## Cd2 K3 O6 Sb1 in C2/m, No. 12, Mn_{Sb}, optimal growth conditions for forming the defect
r²SCAN with HSE06 band edges results
ΔH_f (E_F = E_VBM + E_g/2): 2.11 eV

## C4 N1 Ti5 in R3̄m, No. 166, (0001)-oriented surface, half a plane of N termination above Ti
DFT-r2SCAN results
work function: 5.13 eV

## lanthanum disilicate in P1, No. 1, N_{O}, 1a site (0.56, 0.63, 0.11), most favorable growth conditions for the defect
r²SCAN with HSE06 band edges results
formation energy E_f of the defect with charge +3 for a Fermi level at the top of the valence band: -1.47 eV
formation energy E_f of the defect with charge +2 for a Fermi level at the top of the valence band: -1.14 eV
formation energy E_f of the defect with charge 0 for a Fermi level at the top of the valence band: 1.98 eV
formation energy E_f of the defect with charge -1 for a Fermi level at the top of the valence band: 4.07 eV

## Cr1 O6 Y2 in C2/c, No. 15, (1 1 0)-oriented surface, O (out of 4 O) termination above O, Cr, O, 3 O (out of 4 O) and Y
DFT-r2SCAN results
occupied surface-state energy relative to the VBM: 0.47 eV
isotropic surface stress f (tensile positive): 0.9 N/m

## cristobalite-like GeSe2 in I-42d
r²SCAN+rVV10 results
formation enthalpy: -0.30 eV/atom
expt.: GeSe2 (P21/c): formation enthalpy = -102 kJ/mol, or -0.353 eV per atom (by combustion calorimetry in fluorine)

## Bi2 O7 Si2 in C2/m, No. 12, Al_{Si}, optimal growth conditions for forming the defect
r²SCAN with HSE06 band edges results
remark: further charges may be stable
formation energy E_f of the defect with charge +1 for a Fermi level at the top of the valence band: 1.98 eV
formation energy E_f of the defect with charge -1 for a Fermi level at the top of the valence band: 1.70 eV

## Be1 Mg1 P4 Sn2 in I4̄, No. 82, (1 1 0)-oriented surface, BeSnP₂ termination above P, from the bulk band edges
DFT-r2SCAN results
electron affinity χ: 4.29 eV

## indium tellurate in P321, No. 150, Te_{In}, 3f site at (0.71, 0, 0.5)
r²SCAN with HSE06 band edges results
remark: further charges may be stable
PL band width W(300 K) for hole capture by the +1 state: 0.58 eV